monoclinic Ga2Si2Se7 in C2/m was studied in PBEsol+D3(BJ) (remark: doubtful: the gap is so narrow that the bands may be crossed or inverted), where its computed smallest direct gap equals 0.250 eV.

chalcopyrite MgSiP2 was studied in HSE, where its unit cell dimension a equals 5.711 Å, its lattice constant c equals 10.16 Å, its theoretical density equals 2.290 g/cm^3, its nearest-neighbor distance averaged over all atoms equals 2.320 Å, its minimum first-shell coordination distance d_min of Si equals 2.247 Å and its longest Si bond length in the first coordination shell equals 2.247 Å. Experiment gives it a = 5.721 Å and a density of 2.296 g/cm³ (chalcopyrite, X-ray).

Within GGA-PBEsol, InGaAl4As4P2 in Cm is found to have a B0 of 73 GPa.

tetragonal NbSn2 in I4/mmm was studied in GGA-PBEsol, where its density of states within about 0.2 eV of the Fermi energy equals 0.382 states/eV per atom, its Fermi-surface average of vF equals 5.887 10⁵ m/s and its energy per atom referenced to the Fddd structure equals 41.48 meV per atom.

orthorhombic Ti2Co3NiSi4 in C222 was studied in SevenNet-l3i5 (machine-learned potential), where its modulus of rigidity (Hill average) equals 49.74 GPa, its isotropic Young's modulus in the Voigt–Reuss–Hill (VRH) scheme equals 137.7 GPa, its Poisson's ratio (Hill) equals 0.384, its polycrystalline P-wave velocity equals 6.764 km s⁻¹, its transverse acoustic velocity vT in polycrystalline form equals 2.938 km s⁻¹ and its θD from the mean sound velocity equals 422.5 K.

ZrPtS3Se in Pm was studied in r2SCAN+rVV10, where its conduction-band effective mass equals 0.46 m₀.

α-tetrathiafulvalene (C6H4S4) in P21/c (+1.5% biaxial strain in the (001) plane) was studied in DFT-LDA, where its computed band gap equals 1.20 eV.

Within optPBE-vdW, tetragonal Fe2AgGa3 in P4/mmm is found to have a total magnetic moment per atom of 0.14 μB/atom.

monoclinic Sn2SeTe in Cm was studied in r2SCAN+rVV10, where its conduction-band effective mass equals 0.18 m₀.

Within GGA-PBEsol, cubic UV2 in Fd-3m is found to have a mean atomic volume of 15.5 Å³/atom.

Within OFR2, AlV4Mo5 in P4/mmm is found to have a density of states within about 0.2 eV of the Fermi energy of 1.049 states/eV per atom.

rhombohedral ReF6 in R-3 (pressure: 2 GPa) was studied in HSE06+D3(BJ), where its largest local spin magnetic moment μ_spin equals 0.532 Bohr magnetons.

Within r²SCAN, Fe6SnSi in P4/mmm (+3.6% uniaxial strain along [110], other dimensions held) is found to have a total magnetic moment per atom of 1.80 μB/atom.

Within GGA-PBEsol, Ca4N2Se in Cmcm (at 5 GPa) is found to have a mean atomic volume of 18.1 Å³/atom.

Within GGA-PBEsol, VPt7 in Fm-3m (at 4 GPa) is found to have a density of states within about 0.2 eV of the Fermi energy of 1.385 states/eV per atom, a spin polarisation of the electronic states near the Fermi level of 27.54 % and a largest local spin magnetic moment μ_spin of 1.194 Bohr magnetons.

rhombohedral Au2NbSe in R-3m was studied in rVV10, where its density of states within about 0.2 eV of the Fermi energy equals 0.668 states/eV per atom and its Fermi-surface average of vF equals 3.842 10⁵ m/s.

Within r2SCAN+rVV10, ZrTaNi4Te6 in Pm is found to have a formation enthalpy of -0.48 eV per atom.

Within r²SCAN, LiTiRhSn in F-43m is found to have a Poisson's ratio (Hill) of 0.297, a polycrystalline P-wave velocity of 5.507 km s⁻¹, a transverse acoustic velocity vT in polycrystalline form of 2.959 km s⁻¹ and a θD from the mean sound velocity of 395.2 K.

Within GGA-PBEsol, monoclinic Au8Zn2Mg in C2/m is found to have a θD from the mean sound velocity of 193.4 K.

trigonal Sn4FeAl2O in P-3m1 was studied in DFT-LDA, where its total magnetic moment per atom equals 0.22 μB/atom.

Within GGA-PBEsol, triclinic NiMn2NbO6 in P1 is found to have a modulus of rigidity (Hill average) of 56.51 GPa, an isotropic Young's modulus in the Voigt–Reuss–Hill (VRH) scheme of 151.1 GPa, a largest local spin magnetic moment μ_spin of 3.587 Bohr magnetons, a Poisson's ratio (Hill) of 0.337, a polycrystalline P-wave velocity of 6.328 km s⁻¹ and a transverse acoustic velocity vT in polycrystalline form of 3.140 km s⁻¹.

triclinic HgGe2O5 in P-1 was studied in PBEsol+D3(BJ), where its computed smallest direct gap equals 1.345 eV.

Within rev-vdW-DF2, α-CO in P213 (-3.6% uniaxial strain along [001], other dimensions held) is found to have a median photon energy hν for optical transitions of 10.06 eV, an E_strained − E_unstrained of 1.166 meV per atom and a uniaxial stress (tension positive) of -0.177 GPa.

trigonal Ta2MoS2Se4 in P3m1 was studied in DFT-LDA (remark: doubtful: it includes the strain energy of another functional's geometry), where its formation enthalpy equals -0.90 eV per atom.